{"compound": "ordered TiS1.5Se0.5", "space_group": "Pm", "method": "HSE", "remark": "doubtful", "calculated minimum direct band gap [eV]": 0.466}
{"compound": "SiO2", "space_group": "Pna2_1", "experiment": "SiO2 (P42/mnm): optical gap = 8.75 eV (single crystal, 290 K, optical absorption threshold)", "method": "vdW-DF3-opt2", "calculated minimum direct band gap [eV]": 5.582}